Crystal  Space group  System  Theory  Remark  Result  experiment
orthorhombic Mn₄Pt₂CuAg  C222  -  SevenNet-l3i5 (machine-learned potential)  -  V/N 14 Å3/atom  -
YHf4Mn5  P4/mmm  -  r2SCAN meta-GGA  -  density 10.10 g/cm^3; mean distance to the closest neighbouring atom 2.800 Å; a 3.211 Å; length of lattice vector c 17.19 Å; Mn-site bond distance averaged over the first neighbor shell 2.938 Å  -
tetragonal Fe₅PtCoNi₃  P4mm  under biaxial strain of -0.8% in the (001) plane  MGGAC  -  magnetic moment per atom 1.9 μ_B/atom  -
NdAlSi2  P-3m1  +2.4% biaxial strain in the (0001) plane, other dimensions held  DFT (PBEsol)  -  magnetic moment per atom 0.9 μ_B/atom  -
orthorhombic HfTa₂C  Cmmm  -  DFT (PBEsol)  without LO-TO splitting  highest Γ-point phonon frequency 763 1/cm  -
tetragonal NbCo₈  I4/mmm  -  DFT (PBEsol)  -  spin polarization ratio near the Fermi energy -64.56 %; maximum local spin moment 1.447 μ_B  -
rhombohedral In₂Al₅As₄Sb₃  R3m  -  PET-OMat-S (machine-learned potential)  -  incompressibility 52 GPa  -
Mn6Fe3Co2Ni  Cm  +1.5% biaxial strain in the (001) plane  r2SCAN meta-GGA  -  V/N 10 Å3/atom  -
Tl4MnSnF12  R-3m  -0.5% biaxial strain in the (0001) plane  MACE-MPA-0 (machine-learned potential)  -  elastic strain energy 0.092 meV per atom; average in-plane stress (σ_xx + σ_yy)/2 (tensile > 0) -0.146 GPa  -
La2AgAuO4  P-1  -  r²SCAN-L  doubtful  directionally averaged hole effective mass (harmonic mean) 0.899 m₀  -
tetragonal LuCu₄  I4/m  -  r²SCAN+rVV10  -  density of states within about 0.2 eV of the Fermi energy 0.299 states/eV per atom  -
hexagonal Mo₃GaC₂  P6₃/mmc  -  PET-OMat-S (machine-learned potential)  -  C44 126.9 GPa; Poisson's ratio (Hill) 0.285; longitudinal acoustic velocity (polycrystalline average) 6.280 km s⁻¹; isotropic aggregate V_S 3.446 km s⁻¹; Debye temperature from elastic constants 493.5 K  -
orthorhombic Cs₃SbO₄  Imm2  -  SCAN  doubtful  directionally averaged hole effective mass (harmonic mean) 5.122 m₀  -
tetragonal Hf₄N₂O₅  I4cm  -  MACE-MPA-0 (machine-learned potential)  -  V/N 12 Å3/atom  -
LuHOSe  P21/m  -  SevenNet-0 (machine-learned potential)  -  incompressibility 80 GPa  -
trigonal BaIrAlO₆  P3̄1m  -  r2SCAN meta-GGA  -  maximum local spin moment 0.161 μ_B  -
Sc2FeRu3C2P2  Cm  -1.6% biaxial strain in the (100) plane  DFT (PBEsol)  -  V/N 13 Å3/atom  -
orthorhombic ordered Ge₀.₇₅Si₀.₂₅  Pmma  -  r²SCAN0  -  computed lowest direct bandgap 1.829 eV  -
cubic AgInSn  F4̄3m  -  RPA@r²SCAN  -  formation enthalpy 0.2 eV atom⁻¹  -
tetragonal Nb₅WSi₄  P4/mmm  -  PET-OMat-S (machine-learned potential)  -  softest optical mode frequency at q = 0 (negative if unstable) 27.82 1/cm  -
orthorhombic ScWFe  Imma  -  r2SCAN meta-GGA  -  magnetic moment per atom 0.3 μ_B/atom  -
orthorhombic Ba₃Ti₂O₇  Imm2  under biaxial strain of -1% in the (010) plane  SG4  -  elastic strain energy 2.198 meV per atom; average in-plane stress (σ_xx + σ_yy)/2 (tensile > 0) -2.366 GPa  -
rhombohedral NaYIn₂Br₆  R3  -  DFT (PBEsol)  -  computed lowest direct bandgap 3.225 eV  -
WTiIr2O8  Cmm2  -0.5% biaxial strain in the (100) plane  DFT (PBEsol)  -  elastic strain energy 1.170 meV per atom; average in-plane stress (σ_xx + σ_yy)/2 (tensile > 0) -3.030 GPa  -
WTiSSe3  C2/m  -  r²SCAN+D3(BJ)  -  shortest center-to-vertex distance in the S coordination polyhedron 2.416 Å; maximum first-shell S–neighbour separation r_max 2.495 Å  -
B2 PtAl  Pm3̄m  -  r2SCAN meta-GGA  -  computed band gap 0.0 eV  PtAl (cubic chiral B20 (FeSi type), P213): band gap 0 eV (metallic, no gap)
monoclinic Pd₆Au₅Ag  P2/m  -  rev-vdW-DF2  doubtful: the average over energy may be far from the value at the Fermi level itself, and can even change the other way  density of states within about 0.4 eV of the Fermi energy 0.824 states/eV per atom  -
tetragonal WPt₄  I4/m  -  HSE06 hybrid DFT  doubtful: it includes the strain energy of another functional's geometry  formation enthalpy -0.3 eV atom⁻¹  -
trigonal Fe₆CN₂  P3̄1m  -  SevenNet-0 (machine-learned potential)  without LO-TO splitting  highest Γ-point phonon frequency 513 1/cm  -
trigonal Fe₂Pb  P3̄m1  -  PET-OMat-S (machine-learned potential)  -  Voigt–Reuss–Hill shear modulus 10.42 GPa; VRH Young's modulus 30.17 GPa; C11 118.3 GPa; C12 98.30 GPa; C13 68.85 GPa; C33 146.8 GPa  -
rhombohedral ordered Ge₁.₅Si₁.₅N₄  R3  under biaxial strain of +1.5% in the (0001) plane  GW (G₀W₀@r²SCAN)  -  computed lowest direct bandgap 4.669 eV  -
CoPt3Ni2Si3  Imm2  -  v2-sregTM  -  density of states within about 0.2 eV of the Fermi energy 0.667 states/eV per atom  -